Computed values

CaPtGa2 (010) (Cmcm, orthorhombic) (t_film = 5.0 Å) was studied in HSE06 hybrid DFT (remark: doubtful), where its density of states within about 0.2 eV of the Fermi level equals 0.641 states/eV per atom. Within HISS+SOC, HgSe (100) (Pmmn, orthorhombic) (t_film = 8.7 Å) is found to have a calculated smallest direct gap of 1.643 eV. As measured, bulk HgSe (F-43m) has a band gap of 0.0 eV (zero-gap material). Within GGA-PBEsol, a (10-10)-oriented film of Ca3MnGa3Ge2 (~12 Å thick, indexed on the ordered crystal's axes) is found to have a work function of 3.0 eV. A neutral interstitial Cu atom (Cu_i) in NaAg2SbBr6 (R3, rhombohedral) (30-atom cell, chemical potentials of the pure elements) was studied in GGA-PBEsol, where its defect formation energy equals 1.7 eV. Ag2Te2Se (C2/m, monoclinic) was studied in mBEEF (remark: doubtful: it includes the strain energy of another functional's geometry), where its energy of formation equals 0.0 eV/atom. HfPd2P2 (P-3m1, trigonal) was studied in MVS, where its density of states within about 0.4 eV of the Fermi level equals 0.555 states/eV per atom. Ti2Nb3CN4 (P-6m2) was studied in r2SCAN meta-GGA, where its lattice constant a equals 2.957 Å and its lattice constant c equals 14.00 Å. Nb5Mo4Ru (110) (P4/mmm, tetragonal) (t_film = 4.5 Å) was studied in r2SCAN meta-GGA, where its surface energy equals 2.7 J/m2. Within r2SCAN+D3(BJ), an isolated sheet of Cu2TeBr6 (R-3, rhombohedral) (2L) is found to have a cleavage energy of 0.3 J/m2. MnCo2Ru3 (Amm2, orthorhombic) was studied in r2SCAN meta-GGA (remark: doubtful: it includes the strain energy of another functional's geometry), where its energy of mixing from MnRu5 and MnCo5 in the Amm2 structure equals 103.1 meV/atom. A sheet of InGaSeTe (P63mc) (3 layers) was studied in r2SCAN+rVV10 (remark: doubtful), where its electron affinity equals 4.9 eV. B1 TiC was studied in r2SCAN+D3(BJ), where its density of states within about 0.4 eV of the Fermi level equals 0.138 states/eV per atom. Within GGA-PBEsol, RbCuC2 (P4/mmm, tetragonal) is found to have a volume of 24 Å³/atom. As measured, it has a volume of 24.47 Å³/atom (diffraction). VMoN2 (P-6m2) was studied in EV93, where its density of states within about 0.2 eV of the Fermi level equals 0.483 states/eV per atom and its mean Fermi velocity equals 4.227 10⁵ m/s. A Mg atom occupying a Li lattice site (Mg_Li) in LiIrF6 (R-3, rhombohedral) (1 out of 4) was studied in r2SCAN meta-GGA (remark: doubtful: the run may have ended in a false, metastable or unconverged electronic or spin state), where its density of states within about 0.4 eV of the Fermi level equals 0.336 states/eV per atom and its spin polarisation near the Fermi level equals -97.43 %. CdHgSSe (100) (Pmn21, orthorhombic) (t_film = 6.3 Å) was studied in HSE06 hybrid DFT, where its calculated smallest direct gap equals 2.322 eV. tetragonal BaWO4 (001) (t_film = 12.5 Å) was studied in rSCAN, where its electron affinity equals 2.3 eV. Within GGA-PBEsol, a W atom occupying a Sc lattice site (W_Sc) in YSc2Pt9 (P4/mmm, tetragonal) (1 out of 4) is found to have a density of states within about 0.4 eV of the Fermi level of 0.490 states/eV per atom. Ti2RhNiSb2 (R3m) was studied in GGA-PBEsol, where its bulk modulus equals 147 GPa. Within vdW-DF3-opt1, pseudobrookite Sc2TiO5 (001) (t_film = 15.0 Å) is found to have an electron affinity of 4.2 eV. Mg substituting for Na in NaHF2 (Pnnm) (1 in 8) was studied in AM05, where its calculated widest gap near the Fermi level equals 6.931 eV and its calculated gap between filled and empty levels equals 0.000 eV. Sn3Pb3O8 (Pm, monoclinic) was studied in SevenNet-0 (machine-learned potential) (remark: doubtful: it relaxed to a cell whose proportions differ from the given one's by over 8%), where its energy of formation equals -1.1 eV/atom. La4IrSe2S (P2/m, monoclinic) was studied in vdW-DF-C09, where its density of states within about 0.4 eV of the Fermi level equals 0.677 states/eV per atom. Within r2SCAN meta-GGA, a neutral In antisite on the Ca site (In_Ca) in CaPdIn5 (P4/mmm, tetragonal) (28-atom cell, chemical potentials of the pure elements) is found to have a defect formation energy of 2.5 eV.